Relaxed structures from a DFT study of Ir on Si's site in HfSiO4 (I41/amd)

They can include metastable forms and reference structures, such as a clean host or a free molecule. Learned potentials proposed many of the starting structures, and made any amorphous part.

A periodic cell (Hf16IrO64Si15, charge +1), relaxed in r2SCAN with forces of up to 0.29 eV/Å left:
96
Lattice="6.5812 -6.5812 5.9708 6.5812 6.5812 5.9708 -6.5812 -6.5812 5.9708" pbc="T T T"
O -1.212 -1.603 2.666
O 1.213 -1.602 2.668
O 1.378 1.259 3.418
Si 0 -1.658 3.746
Hf 3.386 1.635 3.771
O 3.269 -2.86 4.147
O 3.331 -0.429 4.164
O 0 -2.896 4.8
O 0 -0.485 4.886
Hf 0 -4.951 5.208
Si 3.289 -1.651 5.231
O -4.492 -4.931 5.626
O 2.059 -4.931 5.648
O 4.492 -4.933 5.625
O -2.058 -4.931 5.65
O 2.077 1.644 5.69
O 4.517 1.666 5.659
O 2.077 -1.66 6.319
O 4.51 -1.633 6.295
Si 3.287 -4.95 6.72
Si -3.288 -4.95 6.722
Hf 0 -1.67 6.744
Hf 6.583 -1.489 6.665
Si 3.302 1.651 6.749
Hf 6.583 5.024 6.731
O 6.581 -3.583 6.946
O 6.582 -6.062 7.01
O 0.001 -6.127 7.139
O 0.001 -3.717 7.114
O 6.581 0.52 7.11
O 6.581 2.932 7.172
O -3.203 -6.172 7.785
O 3.199 -6.172 7.784
O -3.363 -3.743 7.821
O 3.363 -3.745 7.821
O 3.298 0.43 7.817
O 3.324 2.866 7.821
Hf -3.303 -8.224 8.221
Hf 3.303 -8.224 8.224
Si 0 -4.903 8.209
Hf 3.294 -1.641 8.209
Si 6.582 1.699 8.226
Ir 6.582 -4.67 8.407
O -1.214 -8.185 8.634
O 1.214 -8.186 8.634
O -1.219 -1.663 8.63
O 1.219 -1.663 8.63
O 5.363 -1.566 8.559
O 7.8 -1.568 8.561
O -1.198 -4.887 9.298
O 1.198 -4.886 9.298
O 5.376 1.618 9.313
O 7.788 1.618 9.314
O 5.2 -5.329 9.376
Si 6.58 -1.726 9.612
Si 0 -8.172 9.714
Hf 3.195 -4.945 9.745
Si 0 -1.63 9.705
Hf 3.294 1.646 9.719
Hf 9.869 1.646 9.714
O 3.313 -9.441 10.118
O 3.252 -7.01 10.134
O 3.313 -2.869 10.118
O 9.852 -2.869 10.119
O 3.306 -0.435 10.129
O 9.857 -0.435 10.128
O 6.578 -3.277 10.168
O -0.001 -9.388 10.762
O 0 -6.935 10.767
O -0.001 -2.821 10.809
O 6.582 -0.668 10.84
O 0 -0.396 10.753
Hf 0.002 -11.493 11.157
Si 3.293 -8.232 11.201
Hf 0.003 -4.855 11.226
Si 3.311 -1.654 11.205
Si 9.852 -1.654 11.206
Hf 6.583 -5.059 11.318
O 2.067 -4.915 11.631
O 4.507 -4.938 11.658
O 2.071 -8.214 12.265
O 4.506 -8.242 12.289
O 4.543 -1.715 12.271
O 8.621 -1.716 12.272
O 2.092 -1.628 12.286
O 11.071 -1.627 12.287
Si 3.283 -4.93 12.719
Hf 6.581 -1.579 12.797
O 6.582 -3.696 13.037
O 6.582 -6.15 13.156
O 3.286 -6.152 13.786
O 3.261 -3.714 13.79
Hf 3.287 -8.222 14.177
Si 6.582 -4.884 14.181
O 5.36 -4.875 15.243
O 7.805 -4.874 15.242

A periodic cell (Hf16IrO64Si15, charge -2, atomic moments summing to 0.9 μB), relaxed in r2SCAN:
96
Lattice="6.5812 -6.5812 5.9708 6.5812 6.5812 5.9708 -6.5812 -6.5812 5.9708" pbc="T T T"
O 0.402 0.38 0.791
O -1.184 -1.588 2.607
O 1.244 -1.622 2.687
Si -0.004 -1.614 3.726
O 1.266 1.244 3.688
Hf 3.24 1.612 3.792
O 3.367 -0.46 4.131
O 3.317 -2.886 4.179
O -0.008 -2.87 4.779
O -0.145 -0.481 4.882
Hf 0 -4.937 5.225
Si 3.29 -1.647 5.225
O 4.454 -5.091 5.567
O -4.455 -4.789 5.569
O -2.066 -4.928 5.67
O 2.065 -4.944 5.672
O 4.53 1.635 5.66
O 2.106 1.707 5.778
O 2.052 -1.622 6.272
O 4.478 -1.564 6.317
Si -3.322 -4.932 6.723
Si 3.322 -4.942 6.724
Hf -0.028 -1.658 6.698
Hf 6.548 -1.697 6.658
Hf 6.614 4.987 6.658
O 6.165 -3.669 6.756
Si 3.348 1.665 6.775
O 0.002 -6.146 7.115
O -0.003 -3.727 7.116
O 6.571 0.424 7.141
O 6.593 2.866 7.141
O -3.315 -6.18 7.762
O 3.348 -6.121 7.845
O -3.348 -3.752 7.843
O 3.317 -3.692 7.761
O 3.331 0.441 7.842
O 3.38 2.892 7.834
Hf -3.284 -8.232 8.21
Hf 3.326 -8.192 8.208
Si 0 -4.936 8.21
Ir 6.581 -4.93 8.208
Hf 3.286 -1.641 8.21
Si 6.581 1.645 8.21
O -1.202 -8.19 8.58
O 1.247 -8.135 8.585
O -1.247 -1.735 8.586
O 1.204 -1.686 8.579
O 7.766 -1.704 8.576
O 5.338 -1.671 8.658
O -1.221 -4.948 9.279
O 1.222 -4.926 9.279
O 5.372 1.648 9.305
O 7.791 1.643 9.305
Si 0.022 -8.17 9.647
Si -0.02 -1.703 9.646
O 5.316 -4.532 9.66
Si 6.587 -1.677 9.696
Hf 9.86 1.615 9.725
Hf 3.302 1.673 9.724
Hf 3.342 -4.903 9.761
O 3.329 -9.401 10.088
O 3.31 -6.988 10.139
O 9.855 -2.886 10.14
O 3.213 -2.833 10.103
O 9.831 -0.472 10.088
O 3.267 -0.407 10.149
O 0.074 -9.412 10.643
O -0.064 -0.461 10.642
O 6.59 -0.42 10.749
O -0.009 -6.988 10.762
O 0.009 -2.885 10.761
O 6.73 -2.81 10.852
Hf -0.001 -11.518 11.148
Si 3.282 -8.218 11.195
Hf -0.001 -4.936 11.195
Hf 6.583 -4.936 11.243
Si 9.882 -1.656 11.195
Si 3.292 -1.645 11.196
O 2.052 -4.929 11.629
O 4.476 -5 11.748
O 4.531 -1.671 12.243
O 4.466 -8.267 12.302
O 2.054 -8.244 12.254
O 2.104 -1.723 12.288
O 8.698 -1.606 12.302
O 11.111 -1.627 12.252
Si 3.234 -4.957 12.745
Hf 6.611 -1.634 12.666
O 6.578 -6.174 13.136
O 6.586 -3.698 13.136
O 3.203 -6.183 13.804
O 3.249 -3.734 13.813
Hf 3.256 -8.263 14.183
Si 6.582 -4.936 14.181
O 5.344 -4.936 15.226
O 7.82 -4.936 15.226

A periodic cell (Hf42IrO168Si41, charge -1), relaxed in r2SCAN with forces of up to 0.11 eV/Å left:
252
Lattice="-13.1625 0 5.9708 -6.5812 -13.1625 0 3.2906 3.2906 14.927" pbc="T T T"
O -4.505 -8.21 0.308
Si -3.289 -4.935 0.746
O -6.59 -12.724 0.804
O -6.587 -10.268 0.763
O -9.824 -12.73 1.84
O -3.296 -6.155 1.822
O -3.284 -3.716 1.825
Ir -6.585 -11.45 2.241
Si -6.579 -4.937 2.232
Hf -3.27 -1.63 2.243
O -7.791 -8.275 2.631
O -5.373 -8.273 2.631
O -1.208 -1.589 2.643
O -5.352 -1.639 2.656
O -11.946 -11.518 3.33
O -7.794 -4.936 3.314
O -5.362 -4.932 3.311
O -7.813 -11.592 3.695
Si -6.582 -8.264 3.725
Hf -9.869 -4.944 3.729
Hf -3.289 -4.936 3.723
Si -6.571 -1.645 3.734
Hf -9.855 -11.522 3.805
O -9.858 -7.015 4.148
O -3.305 -7.011 4.142
O -9.86 -2.87 4.14
O -3.276 -2.863 4.147
O -9.878 -9.443 4.166
O -3.312 -0.435 4.167
O -13.168 -9.447 4.817
O -13.161 -7.018 4.812
O -6.582 -7.01 4.778
O -6.578 -2.865 4.807
O -6.583 -0.432 4.818
O -6.585 -9.421 4.875
O 0 -0.477 4.906
Hf -13.183 -11.519 5.233
Si -9.874 -8.224 5.236
Hf -13.161 -4.945 5.233
Hf -6.583 -4.945 5.211
Si -3.294 -1.653 5.236
Si -9.866 -1.648 5.214
Hf -6.588 -11.533 5.366
O -17.64 -11.518 5.556
O -11.086 -4.942 5.636
O -8.656 -4.935 5.635
O -4.509 -4.93 5.627
O -2.073 -4.932 5.627
O -15.24 -11.517 5.669
O -11.128 -11.513 5.67
O -8.698 -11.505 5.785
O -15.241 -8.24 6.302
O -11.095 -8.219 6.312
O -8.668 -8.221 6.326
O -4.501 -8.224 6.317
O -11.083 -1.655 6.287
O -4.515 -1.653 6.311
O -8.657 -1.634 6.301
O -2.087 -1.65 6.326
Si -16.498 -11.518 6.717
Hf -13.168 -8.23 6.721
Hf -6.585 -8.229 6.713
Si -9.872 -4.93 6.717
Si -3.291 -4.931 6.703
Hf -13.159 -1.607 6.662
Hf -6.587 -1.647 6.72
Si -9.942 -11.508 6.782
O -13.171 -10.299 7.145
O -13.166 -6.155 7.13
O -6.591 -6.153 7.111
O -13.161 -3.716 7.127
O -6.595 -3.719 7.12
O -6.589 0.427 7.144
O -6.592 -10.284 7.201
O -0.009 0.412 7.208
O -16.517 -10.308 7.81
O -9.876 -6.143 7.8
O -3.287 -6.148 7.776
O -9.877 -3.71 7.793
O -3.296 -3.716 7.786
O -9.927 0.436 7.81
O -9.946 -10.29 7.857
O -3.362 0.433 7.852
Si -13.181 -11.517 8.223
Hf -16.472 -8.241 8.206
Hf -9.875 -8.218 8.227
Hf -3.288 -8.226 8.202
Si -13.164 -4.93 8.203
Si -6.592 -4.938 8.193
Hf -9.888 -1.627 8.209
Hf -3.296 -1.636 8.22
Si -0.007 1.649 8.257
O -14.391 -8.232 8.624
O -11.954 -8.217 8.629
O -7.804 -8.215 8.629
O -5.364 -8.217 8.625
O -1.219 -1.654 8.631
O -11.953 -1.587 8.612
O -7.809 -1.641 8.622
O -5.375 -1.649 8.624
O -14.394 -11.517 9.299
O -11.967 -11.514 9.311
O -14.381 -4.944 9.281
O -11.947 -4.941 9.285
O -7.804 -4.934 9.278
O -5.371 -4.939 9.261
O -1.229 1.647 9.323
O 1.224 1.648 9.306
O -18.524 -11.59 9.666
Hf -9.886 -11.507 9.735
Si -13.174 -8.225 9.704
Si -6.583 -8.224 9.701
Hf -9.876 -4.929 9.7
Hf -3.29 -4.919 9.663
Si -13.162 -1.61 9.707
Si -6.593 -1.642 9.701
Si 0.001 -1.646 9.703
Hf -16.482 -11.521 9.77
O -16.451 -9.442 10.13
O -9.869 -9.431 10.141
O -9.872 -7 10.124
O -3.287 -6.994 10.082
O -9.887 -2.861 10.117
O -3.295 -2.84 10.095
O -9.854 -0.434 10.136
O -3.292 -0.416 10.133
O -13.162 -2.873 10.748
O -13.165 -9.438 10.787
O -6.59 -9.442 10.778
O -13.171 -7.007 10.779
O -6.59 -7.003 10.773
O -6.595 -2.86 10.776
O -6.584 -0.43 10.784
O -0.003 -0.431 10.784
Si -3.291 -8.217 11.147
Hf -13.161 -11.516 11.194
Si -16.456 -8.222 11.199
Si -9.87 -8.212 11.21
Hf -13.162 -4.93 11.183
Hf -6.584 -4.934 11.176
Si -9.87 -1.652 11.207
Si -3.289 -1.639 11.195
Hf 0.003 1.646 11.202
O -4.51 -4.859 11.543
O -2.068 -4.858 11.544
O -15.207 -11.522 11.631
O -11.088 -4.936 11.607
O -8.659 -4.93 11.602
O -4.506 1.653 11.622
O -2.073 1.65 11.625
O -17.639 -11.515 11.752
O -4.523 -8.219 12.201
O -15.234 -8.22 12.273
O -11.088 -8.215 12.282
O -8.655 -8.214 12.292
O -11.077 -1.656 12.297
O -8.65 -1.656 12.282
O -4.507 -1.641 12.271
O -2.071 -1.644 12.271
Si -3.289 -4.867 12.613
Hf -13.158 -8.223 12.688
Hf -6.582 -8.223 12.688
Si -9.871 -4.939 12.686
Hf -13.162 -1.651 12.692
Hf -6.579 -1.646 12.687
Hf 0.004 -1.647 12.684
Si -9.811 1.641 12.743
Si -3.287 1.654 12.7
O -13.146 -10.299 13.106
O -6.582 -10.308 13.088
O -13.151 -6.154 13.092
O -6.586 -6.141 13.077
O -13.154 -3.722 13.085
O -6.587 -3.717 13.091
O -6.566 0.426 13.105
O -0.002 0.425 13.101
O -3.288 -6.113 13.604
O -3.29 -3.683 13.733
O -16.379 -10.3 13.807
O -9.868 -10.293 13.777
O -9.868 -6.154 13.767
O -9.863 -3.727 13.769
O -9.803 0.42 13.814
O -3.285 0.435 13.773
Hf -3.292 -8.225 14.039
Hf -9.863 -8.224 14.196
Si -13.152 -4.937 14.166
Si -6.585 -4.935 14.167
Hf -9.866 -1.657 14.193
Hf -3.287 -1.632 14.183
Si -6.56 1.645 14.181
Si 0.002 1.645 14.176
O -5.401 -8.224 14.513
O -14.371 -8.219 14.588
O -11.94 -8.225 14.594
O -7.803 -8.224 14.629
O -11.94 -1.657 14.602
O -7.789 -1.663 14.597
O -5.359 -1.648 14.591
O -1.213 -1.639 14.591
O -14.372 -4.931 15.233
O -5.366 -4.921 15.236
O 1.219 1.632 15.247
O -7.793 -4.954 15.258
O -11.939 -4.932 15.251
O -7.769 1.642 15.264
O -5.344 1.641 15.26
O -1.21 1.658 15.261
Hf -3.291 -4.938 15.59
Si -13.157 -8.226 15.67
Si -6.543 -8.229 15.675
Hf -9.864 -4.946 15.674
Si -6.572 -1.658 15.674
Hf -9.854 1.631 15.677
Hf -3.277 1.651 15.683
O -16.452 -9.447 16.069
O -9.876 -9.442 16.1
O -9.877 -7.013 16.097
O -9.862 -2.882 16.089
O -3.289 -2.854 16.075
O -9.867 -0.457 16.088
O -3.284 -0.421 16.089
O -13.15 -9.447 16.742
O -13.153 -7.004 16.741
O -6.524 -7.021 16.77
O -13.153 -2.861 16.752
O -6.57 -2.876 16.753
O -6.568 -0.441 16.752
Hf -13.157 -4.933 17.148
Si -9.867 -8.227 17.181
Hf -6.563 -4.956 17.167
Si -9.867 -1.667 17.169
Hf -6.567 1.64 17.155
O -11.084 1.579 17.547
O -8.643 1.578 17.539
O -11.079 -4.937 17.575
O -8.645 -4.95 17.584
O -4.494 1.642 17.578
O -15.22 -8.221 18.169
O -11.085 -1.663 18.246
O -8.649 -1.667 18.244
O -11.092 -8.226 18.256
Si -9.862 1.582 18.613
Hf -13.164 -8.227 18.655
Si -9.865 -4.944 18.659
O -13.157 -6.142 19.048
O -13.153 -3.716 19.063
O -6.572 2.85 19.05
O -9.861 2.827 19.609
O -9.862 0.394 19.721
Si -13.157 -4.936 20.138
O -11.946 -1.651 20.564

A periodic cell (Hf42IrO168Si41, charge +1), relaxed in r2SCAN:
252
Lattice="-13.1625 0 5.9708 -6.5812 -13.1625 0 3.2906 3.2906 14.927" pbc="T T T"
O -4.513 -8.208 0.323
Si -3.288 -4.936 0.744
O -6.585 -12.789 0.923
O -6.584 -10.242 0.92
O -9.831 -12.724 1.836
O -3.297 -6.153 1.824
O -3.281 -3.718 1.826
Ir -6.586 -11.513 2.235
Si -6.579 -4.903 2.245
Hf -3.288 -1.646 2.241
O -7.789 -8.268 2.641
O -5.376 -8.266 2.64
O -1.205 -1.604 2.644
O -5.358 -1.631 2.656
O -11.978 -11.516 3.317
O -7.796 -4.924 3.32
O -5.362 -4.921 3.318
O -7.853 -11.521 3.557
Si -6.582 -8.24 3.738
Hf -9.87 -4.938 3.732
Hf -3.29 -4.934 3.732
Si -6.578 -1.64 3.734
Hf -9.967 -11.517 3.767
O -9.861 -7.017 4.141
O -3.304 -7.015 4.138
O -9.864 -2.865 4.143
O -3.277 -2.854 4.141
O -9.888 -9.449 4.154
O -3.304 -0.423 4.155
O -13.17 -9.458 4.811
O -6.583 -9.445 4.839
O -13.164 -7.03 4.809
O -6.582 -7.009 4.8
O -6.58 -2.857 4.811
O -6.585 -0.424 4.815
O 0.001 -0.429 4.843
Hf -13.195 -11.523 5.238
Si -9.874 -8.227 5.229
Hf -13.162 -4.975 5.215
Hf -6.582 -4.931 5.222
Si -9.87 -1.647 5.22
Si -3.29 -1.644 5.23
Hf -6.582 -11.518 5.37
O -17.682 -11.518 5.607
O -11.091 -4.945 5.636
O -8.657 -4.936 5.636
O -4.508 -4.929 5.631
O -2.074 -4.932 5.63
O -15.252 -11.519 5.652
O -11.114 -11.516 5.651
O -8.676 -11.514 5.694
O -15.245 -8.243 6.306
O -11.092 -8.226 6.307
O -8.657 -8.229 6.308
O -4.509 -8.231 6.303
O -11.091 -1.663 6.296
O -8.66 -1.634 6.308
O -4.508 -1.647 6.306
O -2.073 -1.64 6.309
Si -16.483 -11.518 6.713
Si -9.903 -11.514 6.745
Hf -13.165 -8.24 6.718
Hf -6.585 -8.212 6.723
Si -9.874 -4.937 6.716
Si -3.291 -4.93 6.709
Hf -13.158 -1.745 6.686
Hf -6.581 -1.649 6.719
O -13.162 -10.307 7.135
O -13.166 -6.176 7.128
O -6.584 -6.149 7.122
O -13.161 -3.754 7.136
O -6.587 -3.719 7.125
O -6.58 0.425 7.135
O -6.58 -10.299 7.173
O 0.002 0.429 7.174
O -16.506 -10.311 7.807
O -9.894 -10.295 7.817
O -9.873 -6.151 7.798
O -3.292 -6.148 7.784
O -9.88 -3.718 7.794
O -3.29 -3.716 7.792
O -9.922 0.437 7.808
O -3.314 0.43 7.815
Si -13.139 -11.522 8.212
Hf -16.454 -8.225 8.207
Hf -9.876 -8.222 8.216
Hf -3.29 -8.223 8.193
Si -13.163 -4.971 8.216
Si -6.585 -4.933 8.206
Hf -9.869 -1.648 8.21
Hf -3.291 -1.642 8.214
Si 0.006 1.646 8.255
O -14.384 -8.241 8.624
O -11.951 -8.232 8.625
O -7.799 -8.222 8.623
O -5.366 -8.222 8.62
O -11.955 -1.605 8.613
O -7.8 -1.64 8.624
O -5.367 -1.645 8.622
O -1.213 -1.647 8.623
O -14.356 -11.519 9.288
O -11.935 -11.517 9.299
O -14.381 -4.953 9.288
O -11.946 -4.952 9.29
O -7.801 -4.933 9.285
O -5.367 -4.934 9.28
O -1.217 1.646 9.313
O 1.231 1.646 9.308
O -18.478 -11.522 9.526
Hf -16.363 -11.519 9.738
Hf -9.867 -11.511 9.717
Si -13.166 -8.234 9.704
Si -6.582 -8.225 9.702
Hf -9.871 -4.935 9.702
Hf -3.291 -4.922 9.683
Si -13.16 -1.632 9.712
Si -6.582 -1.641 9.703
Si 0.003 -1.645 9.704
O -16.441 -9.449 10.122
O -9.869 -9.438 10.124
O -9.873 -7.006 10.117
O -3.293 -6.999 10.088
O -9.882 -2.856 10.111
O -3.29 -2.85 10.108
O -9.854 -0.426 10.125
O -3.286 -0.42 10.12
O -13.162 -9.449 10.786
O -6.583 -9.441 10.783
O -13.167 -7.015 10.781
O -6.586 -7.008 10.78
O -13.161 -2.864 10.771
O -6.584 -2.858 10.781
O -6.578 -0.424 10.782
O 0.004 -0.429 10.784
Si -3.297 -8.223 11.145
Si -16.454 -8.226 11.194
Si -9.875 -8.22 11.199
Hf -13.161 -4.942 11.193
Hf -6.583 -4.93 11.188
Si -9.869 -1.647 11.2
Si -3.288 -1.638 11.193
Hf -6.549 1.644 11.209
Hf 0.008 1.644 11.208
O -15.209 -11.521 11.618
O -11.088 -4.934 11.606
O -8.656 -4.932 11.604
O -4.509 -4.904 11.585
O -2.072 -4.905 11.585
O 2.082 1.615 11.6
O -4.492 1.654 11.616
O -2.064 1.655 11.618
O -17.648 -11.522 11.663
O -4.512 -8.223 12.229
O -15.238 -8.223 12.272
O -11.089 -8.221 12.278
O -8.659 -8.219 12.28
O -11.086 -1.644 12.28
O -8.652 -1.65 12.278
O -4.503 -1.634 12.274
O -2.072 -1.636 12.274
Hf -13.162 -8.226 12.687
Hf -6.598 -8.223 12.68
Si -9.871 -4.935 12.684
Si -3.29 -4.899 12.657
Hf -13.16 -1.66 12.695
Hf -6.578 -1.646 12.688
Hf 0.003 -1.648 12.685
Si -9.836 1.641 12.711
Si -3.277 1.661 12.695
O -13.148 -10.301 13.104
O -6.571 -10.3 13.101
O -13.16 -6.153 13.095
O -6.577 -6.151 13.095
O -13.16 -3.722 13.093
O -6.582 -3.717 13.096
O -6.565 0.429 13.103
O 0.003 0.428 13.103
O -3.292 -6.129 13.706
O -16.422 -10.302 13.777
O -9.863 -10.288 13.774
O -9.869 -6.15 13.765
O -9.868 -3.722 13.767
O -3.289 -3.691 13.754
O -9.839 0.423 13.784
O -3.28 0.445 13.771
Hf -3.298 -8.225 14.033
Hf -9.877 -8.218 14.183
Si -13.16 -4.938 14.175
Si -6.581 -4.934 14.174
Hf -9.865 -1.654 14.184
Hf -3.287 -1.61 14.17
Si -6.567 1.645 14.183
Si 0.006 1.645 14.181
O -14.38 -8.225 14.586
O -11.947 -8.224 14.593
O -7.799 -8.224 14.605
O -5.365 -8.225 14.564
O -11.942 -1.65 14.595
O -7.789 -1.652 14.593
O -5.356 -1.642 14.594
O -1.215 -1.639 14.593
O -14.378 -4.934 15.25
O -5.359 -4.919 15.249
O -11.945 -4.935 15.256
O -7.791 -4.947 15.262
O -7.782 1.642 15.261
O -5.352 1.647 15.263
O 1.227 1.627 15.255
O -1.205 1.66 15.266
Hf -3.291 -4.836 15.636
Si -13.167 -8.226 15.668
Si -6.569 -8.226 15.666
Hf -9.871 -4.937 15.667
Si -6.573 -1.648 15.672
Hf -9.854 1.632 15.674
Hf -3.284 1.66 15.678
O -16.454 -9.45 16.066
O -9.884 -9.438 16.09
O -9.885 -7.007 16.087
O -9.866 -2.873 16.084
O -3.289 -2.828 16.09
O -9.867 -0.443 16.087
O -3.285 -0.406 16.087
O -13.165 -9.443 16.749
O -13.168 -7.01 16.748
O -6.539 -7.02 16.764
O -13.16 -2.861 16.753
O -6.569 -2.867 16.752
O -6.575 -0.434 16.754
Si -9.902 -8.222 17.162
Hf -13.161 -4.934 17.157
Hf -6.582 -4.935 17.165
Si -9.868 -1.659 17.165
Hf -6.57 1.641 17.162
O -8.652 -4.952 17.579
O -11.088 -4.944 17.574
O -8.646 1.614 17.564
O -4.501 1.652 17.581
O -15.244 -8.225 18.199
O -11.084 -1.661 18.245
O -8.652 -1.665 18.244
O -11.108 -8.226 18.251
Hf -13.167 -8.227 18.648
Si -9.862 1.607 18.638
Si -9.873 -4.954 18.653
O -13.171 -6.154 19.066
O -13.158 -3.719 19.067
O -6.586 2.861 19.068
O -9.863 0.398 19.731
O -9.866 2.839 19.685
Si -13.164 -4.936 20.145
O -11.942 -1.652 20.564
